{"compound": "delafossite AgInO2", "space_group": "R-3m", "method": "r2SCAN", "remark": "without LO-TO splitting", "highest phonon wavenumber at q = 0 (without LO–TO splitting) [cm⁻¹]": 612, "expt.": "highest zone-centre phonon = 614 cm⁻¹ (3-layer polytype, powder, Raman)"}
{"compound": "LiIn2PTe2", "space_group": "I-4m2", "system": "temperature: 300", "method": "Boltzmann equation in r²SCAN+rVV10", "isotropic average of the lattice thermal conductivity tensor at 300 K (Boltzmann transport, r2SCAN meta-GGA) [W/(m·K)]": 7.66, "lowest directional κ_L at 300 K (r2SCAN+vdW) [W/(m·K)]": 3.26, "maximum-to-minimum directional phonon thermal conductivity ratio at 300 K from vdW-corrected r²SCAN": 3, "mean relative phonon linewidth at 300 K (dispersion-corrected r2SCAN) [%]": 1.0, "proportion of κ_L due to wave-like phonon tunnelling at 300 K (Boltzmann equation, r2SCAN) [%]": 0.73}
{"compound": "KIn₃Se₄", "space_group": "I422", "system": "temperature: 600, bands: hse06, carriers: electrons, doping: 19", "method": "AMSET without the carriers' screening of phonons (r²SCAN's bands fitted to HSE06's, with spin-orbit coupling)", "electron mobility at 600 K (AMSET) [cm2/V·s]": 7, "electron drift mobility along the second-best axis at T = 600 K from AMSET [cm2/V·s]": 4, "Fröhlich scattering fraction for electrons in the impurity-free crystal at 600 K [%]": 97, "inverse electron lifetime due to polar phonons in the impurity-free crystal at 600 K [per ps]": 525.8, "μ_e (n = 10¹⁹ cm⁻³, 600 K, AMSET) [cm2/V·s]": 7, "electrical conductivity σ calculated with AMSET for 10¹⁹ cm⁻³ electron doping at 600 K [S/cm]": 11}
{"compound": "La₂O", "space_group": "P4/mmm", "method": "r2SCAN", "magnetic moment per atom [Bohr magnetons per atom]": 0.00}